First-principles data

Rh₆YSi₄ (space group P6̄m2) | DFT (r2SCAN) | unit cell dimension a: 6.964 angstrom | c: 3.765 angstrom
Ga₂Zn₃Mg₃ (space group Cmcm) | DFT (r2SCAN) | unit cell dimension a: 4.182 angstrom | b-axis length: 10.14 angstrom | c: 13.45 angstrom | theoretical density: 4.757 g/cm^3 | nearest-neighbor distance averaged over all atoms: 2.623 angstrom | min. internuclear distance: 2.471 angstrom
L12 Ni₃Pt, rhenium atom occupying a platinum lattice site, 1-in-8 replacement | DFT (r2SCAN) | unit cell dimension a: 3.617 angstrom | average bond length at the dopant site (12 nearest neighbors): 2.524 angstrom | relative change in mean atomic volume: -0.459 %
L10 FeNi, manganese atom occupying an iron lattice site, 1-in-16 replacement | DFT (r2SCAN) | unit cell dimension a: 2.526 angstrom | c: 3.521 angstrom | average bond length at the dopant site (12 nearest neighbors): 2.534 angstrom | relative change in mean atomic volume: 0.626 %
Pt3Al (space group Pm-3m) | DFT (r2SCAN) | unit cell dimension a: 3.889 angstrom | theoretical density: 17.28 g/cm^3 | nearest-neighbor distance averaged over all atoms: 2.750 angstrom | average bond length from Pt to its 12 closest atoms: 2.750 angstrom [measured: a = 3.876 Å (Cu3Au type); Pt3Al (phase not stated): density = 17.453 g/cm³ (X-ray)]
GaIn₃O₆ (space group R3̄) | DFT (r2SCAN) | unit cell dimension a: 8.940 angstrom | c: 10.58 angstrom
PtRh₂ (space group P3̄m1), iridium atom occupying a platinum lattice site, 1-in-9 replacement | DFT (r2SCAN) | unit cell dimension a: 2.719 angstrom | c: 6.665 angstrom | average bond length at the dopant site (12 nearest neighbors): 2.719 angstrom | relative change in mean atomic volume: -0.320 %
Al₉NbTi₂ (space group I4/mmm), scandium atom occupying a titanium lattice site, 1-in-8 replacement | DFT (r2SCAN) | unit cell dimension a: 3.835 angstrom | c: 25.84 angstrom | average bond length at the dopant site (12 nearest neighbors): 2.860 angstrom | relative change in mean atomic volume: 0.916 %
PtGe2 (space group P21/c) | DFT (r2SCAN) | unit cell dimension a: 6.250 angstrom | b-axis length: 6.167 angstrom | c: 6.316 angstrom | theoretical density: 10.23 g/cm^3 | nearest-neighbor distance averaged over all atoms: 2.487 angstrom | ∠(a, c) of the conventional cell: 114.8 degrees
Ni₂RuMgC (space group P4/mmm), cobalt atom occupying a ruthenium lattice site, 1-in-6 replacement | DFT (r2SCAN) | unit cell dimension a: 3.807 angstrom | c: 3.931 angstrom | average bond length at the dopant site (2 nearest neighbors): 1.863 angstrom | relative change in mean atomic volume: -1.142 %
Si₄CGe₃ (space group I4̄2m), boron atom occupying a carbon lattice site, 1-in-8 replacement | DFT (r2SCAN) | unit cell dimension a: 5.249 angstrom | c: 10.44 angstrom | average bond length at the dopant site (4 nearest neighbors): 2.018 angstrom | relative change in mean atomic volume: 0.589 %
CuCa₂O₃ (space group Immm), magnesium atom occupying a calcium lattice site, 1-in-10 replacement | DFT (r2SCAN) | unit cell dimension a: 3.218 angstrom | b-axis length: 3.772 angstrom | c: 12.02 angstrom | average bond length at the dopant site (7 nearest neighbors): 2.348 angstrom | relative change in mean atomic volume: -1.927 %
Cd₁₇LuS₁₈ (space group R3m) | DFT (r2SCAN) | unit cell dimension a: 12.55 angstrom | c: 20.43 angstrom
MoNb₂Se₂Te₄ (space group P3m1) | r2SCAN+rVV10 | unit cell dimension a: 3.539 angstrom | c: 21.32 angstrom
BiAg₃S₂Se₂ (space group P1) | DFT (r2SCAN) | unit cell dimension a: 5.945 angstrom | b-axis length: 5.985 angstrom | c: 7.281 angstrom | theoretical density: 5.907 g/cm^3 | nearest-neighbor distance averaged over all atoms: 2.541 angstrom | average bond length from Bi to its 4 closest atoms: 2.638 angstrom
BiAuK₂ (space group Cmcm), zinc atom occupying a gold lattice site, x_Zn = 12.5% | DFT (r2SCAN) | unit cell dimension a: 10.69 angstrom | b-axis length: 8.107 angstrom | c: 6.574 angstrom | average bond length at the dopant site (2 nearest neighbors): 2.711 angstrom | relative change in mean atomic volume: 0.250 %
chalcopyrite ZnSiAs₂, bismuth atom occupying an arsenic lattice site, 1-in-16 replacement | DFT (r2SCAN) | unit cell dimension a: 5.652 angstrom | c: 10.99 angstrom | average bond length at the dopant site (4 nearest neighbors): 2.616 angstrom | relative change in mean atomic volume: 2.265 %
Sn₂SSe₃ (space group P2/m) | r2SCAN+D3(BJ) | unit cell dimension a: 6.549 angstrom | b-axis length: 3.786 angstrom | c: 12.32 angstrom | theoretical density: 5.504 g/cm^3 | nearest-neighbor distance averaged over all atoms: 2.649 angstrom | ∠(a, c) of the conventional cell: 90.28 degrees
GeSi₂O₆ (space group C2/c) | DFT (r2SCAN) | unit cell dimension a: 10.50 angstrom | b-axis length: 11.03 angstrom | c: 5.121 angstrom
Al₂Ga₃In₃N₈ (space group C222) | hybrid DFT (HSE06) | unit cell dimension a: 9.271 angstrom | b-axis length: 9.326 angstrom | c: 4.633 angstrom
rock-salt CaO (space group Fm3̄m), germanium atom occupying an oxygen lattice site, 1-in-27 replacement | DFT (r2SCAN) | unit cell dimension a: 4.850 angstrom | average bond length at the dopant site (6 nearest neighbors): 2.653 angstrom | relative change in mean atomic volume: 3.514 %
tetragonal NbYO₄ (space group I4₁/a) | hybrid DFT (HSE06) | unit cell dimension a: 5.187 angstrom | c: 10.98 angstrom | theoretical density: 5.526 g/cm^3 | nearest-neighbor distance averaged over all atoms: 1.941 angstrom | min. internuclear distance: 1.861 angstrom [measured: a = 5.16, c = 10.91 Å (scheelite), density = 5.7 g/cm³ (fergusonite, tetragonal, natural mineral)]
HfCuTlSe₃ (space group Cmcm) | DFT (r2SCAN) | unit cell dimension a: 3.849 angstrom | b-axis length: 14.69 angstrom | c: 10.15 angstrom [measured: a = 3.831, b = 14.409, c = 10.124 Å (single crystal, single-crystal X-ray diffraction, on the paper's own axes)]
PdZrAs (space group P6₃/mmc) | DFT (r2SCAN) | unit cell dimension a: 4.173 angstrom | c: 14.29 angstrom
Ag₃PSe₄ (space group Pmn2₁) | DFT (r2SCAN) | unit cell dimension a: 7.957 angstrom | b-axis length: 7.344 angstrom | c: 6.675 angstrom
WNb₅C₂N₄ (space group P3m1) | DFT (r2SCAN) | unit cell dimension a: 2.961 angstrom | c: 17.22 angstrom
ferrous pseudobrookite (Ti₂FeO₅), fluorine atom occupying an oxygen lattice site (next to 1 Fe and 3 Ti), 1-in-30 replacement | DFT (r2SCAN) | unit cell dimension a: 3.769 angstrom | b-axis length: 9.722 angstrom | c: 10.08 angstrom | average bond length at the dopant site (4 nearest neighbors): 2.241 angstrom | relative change in mean atomic volume: 0.657 %
NbSe₂ (space group P6₃/mmc), germanium atom occupying a niobium lattice site (site 1 of 2), 1-in-12 replacement | r2SCAN+D3(BJ) | unit cell dimension a: 3.513 angstrom | c: 24.80 angstrom | average bond length at the dopant site (6 nearest neighbors): 2.575 angstrom | relative change in mean atomic volume: 1.724 %
In₃Y₂La (space group P4/mmm) | DFT (r2SCAN) | unit cell dimension a: 3.807 angstrom | c: 11.56 angstrom | theoretical density: 6.554 g/cm^3 | nearest-neighbor distance averaged over all atoms: 3.279 angstrom | min. internuclear distance: 3.245 angstrom
InCaGe (space group P6₃/mmc), tantalum atom occupying a calcium lattice site (next to 6 Ge), x_Ta = 25% | DFT (r2SCAN) | unit cell dimension a: 4.538 angstrom | average bond length at the dopant site (6 nearest neighbors): 2.784 angstrom | relative change in mean atomic volume: -4.703 %
Al₅CuCo₄ (space group P4/mmm), tin atom occupying an aluminum lattice site (site 1 of 3), x_Sn = 4% | DFT (r2SCAN) | unit cell dimension a: 2.836 angstrom | c: 14.57 angstrom | average bond length at the dopant site (8 nearest neighbors): 2.508 angstrom | relative change in mean atomic volume: 1.319 %
ZnNiY₂O₆ (space group R3̄), aluminum atom occupying a zinc lattice site, 1-in-4 replacement | DFT (r2SCAN) | unit cell dimension a: 5.405 angstrom | c: 12.55 angstrom | average bond length at the dopant site (6 nearest neighbors): 1.909 angstrom | relative change in mean atomic volume: -0.997 %